With MACE-MPA-0 (machine-learned potential), we obtain for SnGe$_2$Se$_3$ (No. 12) (+2.25% biaxial strain in the (010) plane, other dimensions held) an energy relative to the unstrained cell of 8.927 meV/atom and a mean in-plane stress, positive in tension of 2.266 GPa. Calculations on GeAlAsSe (No. 123) with DFT (PBE) yield an elastic constant C13 of 17.43 GPa, an elastic constant C33 of 179.8 GPa, an elastic constant C44 of 36.28 GPa, a Poisson's ratio (Hill average) of 0.220, a longitudinal speed of sound in a polycrystal of 5.088 km/s and a transverse speed of sound in a polycrystal of 3.048 km/s. Calculations on H$_2$MnFeO$_4$ (No. 26) with DFT (PBEsol) yield a density of states within about 0.4 eV of the Fermi level of 0.400 states/eV per atom, a spin polarisation near the Fermi level of -51.31 % and a largest spin moment on one atom of 3.480 μB. When Sn (I41/amd) is measured, the volume is 27.06 Å³/atom (298 K, diffraction). Calculations on beta-Sn (No. 141) with DFT-LDA yield a volume of 26.0 Å³ per atom. Calculations on MnFe$_5$ (No. 164) (-0.75% biaxial strain in the (0001) plane) with MEAM (force field) yield a volume of 11.7 Å³ per atom. With PBE+D3(BJ), we obtain for TaW2MoSe8 (Pmm2) (+2% biaxial strain in the (010) plane) a lattice constant a of 3.384 Å, a lattice constant b of 12.57 Å, a lattice constant c of 5.868 Å, a density of 8.491 g/cm³, a mean distance to the nearest neighbour of 2.555 Å and a shortest distance from Se to its first shell of neighbours of 2.548 Å. With DFT (PBE), we obtain for ZrVMn (No. 74) (+0.75% uniaxial strain along [010]) a longest distance from Mn to its first shell of neighbours of 2.528 Å and a mean transverse strain of -0.254 %. With PET-OMat-S (machine-learned potential), we obtain for GeSi$_3$O$_8$ (No. 10) (+2% biaxial strain in the (001) plane, other dimensions held) an energy relative to the unstrained cell of 13.37 meV/atom and a mean in-plane stress, positive in tension of 12.13 GPa. Calculations on AgCu$_2$AuSn$_2$ (No. 107) (at 3 GPa) with DFT (PBE) yield a density of states within about 0.2 eV of the Fermi level of 0.326 states/eV per atom. Calculations on Pd3Ir (Pm-3m) with r2SCAN meta-GGA (remark: doubtful) yield a mean Fermi velocity of 3.437 10⁵ m/s. With PBE+U, we obtain for GdAuAgIn$_4$ (No. 62) a calculated gap between filled and empty bands at the mesh's k-points, which can be wider than the band gap (0 if under 0.1 eV) of 0.00 eV. Calculations on SiAl$_6$ (No. 12) with DFT (PBEsol) yield a density of 2.848 g/cm³, a mean distance to the nearest neighbour of 2.784 Å, a lattice constant a of 9.311 Å, a lattice constant b of 2.820 Å, a lattice constant c of 8.485 Å and a β of the conventional cell of 95.99 °. Calculations on SiBr4 (P21/c) (at 1 GPa) with PBEsol+D3(BJ) yield a hole mass (harmonic mean over directions) of 3.025 m_e. With r2SCAN meta-GGA, we obtain for TaNb2PO10 (Pm) a calculated band gap of 2.05 eV. Calculations on B2 AgZn with r2SCAN meta-GGA yield a density of states within about 0.2 eV of the Fermi level of 0.233 states/eV per atom and a mean Fermi velocity of 14.69 10⁵ m/s. With DFT-LDA, we obtain for RbN$_2$ (No. 139) (+1.5% biaxial strain in the (100) plane) (remark: without LO-TO splitting) a top optical phonon of 1943 cm⁻¹.